{"formula": "L12 Fe3Pt", "sg": "Pm-3m", "case": "-1.5% biaxial strain in the (111) plane", "xc": "DFT (PBEsol)", "remark": "without LO-TO splitting", "highest zone-center phonon frequency [cm⁻¹]": 304}
{"formula": "GeSi6C7", "sg": "#160", "case": "in the SnSi6C7 lattice", "xc": "mBJ", "calculated smallest direct gap [eV]": 4.014}
{"formula": "Sc2InY2N5", "sg": "I4mm", "xc": "DFT (PBEsol)", "lowest optical phonon at the zone centre (negative if imaginary) [cm⁻¹]": -39.01}
{"formula": "La2PtS", "sg": "#166", "xc": "DFT (PBEsol)", "elastic Debye temperature [K]": 206.1}
{"formula": "Mo2NbIr", "sg": "#131", "xc": "DFT (PBEsol)", "bulk modulus [GPa]": 281}
{"formula": "LiAu2SbS4", "sg": "#82", "case": "in the LiAg2SbS4 lattice", "xc": "DFT (r2SCAN)", "lowest optical phonon at the zone centre (negative if imaginary) [cm⁻¹]": -37.71}
{"formula": "ScZrS", "sg": "#129", "xc": "DFT (LDA)", "remark": "doubtful: it includes the strain energy of another functional's geometry", "formation energy [eV per atom]": -1.32}
{"formula": "Al2S2Te", "sg": "#109", "xc": "hybrid DFT (HSE06)", "formation energy [eV per atom]": -1.00}
{"formula": "Y2Co2Ga", "sg": "Immm", "xc": "DFT (r2SCAN)", "formation energy [eV per atom]": -0.29}
{"formula": "InAl2PBi2", "sg": "P3m1", "xc": "PET-MAD-S 1.6 (machine-learned potential)", "remark": "metallic, and in good metals electrons carry most of the heat; the lattice part leaves out scattering by electrons, so may be too high", "lowest optical phonon at the zone centre (negative if imaginary) [cm⁻¹]": 31.98, "mean lattice thermal conductivity at 300 K [W/(m K)]": 5.453, "lattice thermal conductivity across the c axis at 300 K [W/(m K)]": 5.980, "lattice thermal conductivity along the c axis at 300 K [W/(m K)]": 4.399, "mean lattice thermal conductivity at 300 K with a single isotope of each element [W/(m K)]": 5.454}
{"formula": "RaMg2SeS2", "sg": "#71", "xc": "DFT (PBEsol)", "volume [Å³ per atom]": 24.3}
{"formula": "Ni2Co3Pd", "sg": "#187", "case": "-0.5% biaxial strain parallel to (11-20)", "xc": "EAM (force field)", "energy relative to the unstrained cell [meV/atom]": 0.459, "mean in-plane stress, positive in tension [GPa]": -1.240}
{"formula": "delafossite AgInO2", "sg": "R-3m", "case": "-2.4% uniaxial strain along [1-100]", "xc": "DFT (r2SCAN)", "energy relative to the unstrained cell [meV/atom]": 3.803, "uniaxial stress, positive in tension [GPa]": -3.419}
{"formula": "WPt2SSe5", "sg": "#156", "xc": "rVV10", "remark": "without LO-TO splitting", "highest zone-center phonon frequency [cm⁻¹]": 304}
{"formula": "Ag7P", "sg": "#225", "xc": "rev-vdW-DF2", "remark": "doubtful", "density of states within about 0.2 eV of the Fermi level [states/eV per atom]": 0.290}
{"formula": "ScIn2S4Br", "sg": "#12", "case": "in the ScBi2S4Br lattice", "xc": "DFT (PBEsol)", "remark": "doubtful: it relaxed to a cell whose proportions differ from the given one's by over 8%", "density of states within about 0.2 eV of the Fermi level [states/eV per atom]": 0.129}
{"formula": "Tl2SnMg2Te4", "sg": "C2/m", "xc": "DFT (r2SCAN)", "mean distance from the Mg site to its 4 nearest neighbours [Å]": 2.815}
{"formula": "ScPb2NbO6", "sg": "Amm2", "xc": "DFT (r2SCAN)", "remark": "doubtful", "mean electron effective mass [electron masses]": 1.04}
{"formula": "BiMoN3", "sg": "#26", "xc": "PET-OMat-S+D3(BJ) (machine-learned potential)", "formation energy [eV per atom]": 0.06}
{"formula": "Ba8Sb3P", "sg": "Amm2", "xc": "DFT (LDA)", "remark": "doubtful: it includes the strain energy of another functional's geometry", "formation energy [eV per atom]": -0.87}
{"formula": "KNa2Sb", "sg": "#225", "case": "-1.6% biaxial strain parallel to (001)", "xc": "PET-MAD-S 1.6 (machine-learned potential)", "energy relative to the unstrained cell [meV/atom]": 1.939, "mean in-plane stress, positive in tension [GPa]": -0.680}
{"formula": "CdHgSSe", "sg": "P3m1", "xc": "r2SCAN+rVV10", "volume [Å³ per atom]": 27.0}
{"formula": "A15 V3Pt", "xc": "CHGNet 0.3.0 (machine-learned potential)", "volume [Å³ per atom]": 14.0, "expt.": "volume 13.89 Å³/atom (diffraction)"}
{"formula": "ordered Mg0.5Cd0.5MoN2", "sg": "#164", "xc": "hybrid DFT (HSE06)", "remark": "doubtful", "calculated band gap [eV]": 0.42}
{"formula": "Ba2CdH6", "sg": "#225", "xc": "r2SCAN+D3(BJ)", "formation energy [eV per atom]": -0.41}
{"formula": "Al3P2As", "sg": "I-4m2", "case": "+3% biaxial strain in the (001) plane", "xc": "GFN1-xTB (tight binding)", "energy relative to the unstrained cell [meV/atom]": 10.52, "mean in-plane stress, positive in tension [GPa]": 2.500}
{"formula": "RuRhAu2", "sg": "F222", "xc": "hybrid DFT (HSE06)", "density of states within about 0.4 eV of the Fermi level [states/eV per atom]": 0.784, "highest zone-centre vibration of the computed cell [cm⁻¹]": 204.8, "energy of mixing from RhAu and RuAu in the I41/amd structure [meV/atom]": 71.07}
{"formula": "V2CSb", "sg": "#194", "xc": "PET-OMat-S (machine-learned potential)", "formation energy [eV per atom]": -0.33}
{"formula": "Ti2Si3C5", "sg": "#119", "xc": "BEEF-vdW", "remark": "doubtful", "hole mass (harmonic mean over directions) [m_e]": 0.705}
{"formula": "Ti3MoC2As2", "sg": "#156", "xc": "DFT (PBEsol)", "shear modulus (Hill average) [GPa]": 131.4, "Young's modulus (Hill average) [GPa]": 323.9, "elastic constant C11 [GPa]": 336.4, "elastic constant C12 [GPa]": 116.7, "elastic constant C13 [GPa]": 140.6, "elastic constant C33 [GPa]": 350.1}
{"formula": "CaMnF6", "sg": "#166", "xc": "PBEsol+SOC", "largest spin moment on one atom [μB]": 2.678, "largest orbital moment on one atom, in size [μB]": 0.021}
{"formula": "YAlC", "sg": "Cmcm", "xc": "PET-OMat-S (machine-learned potential)", "formation energy [eV per atom]": -0.45}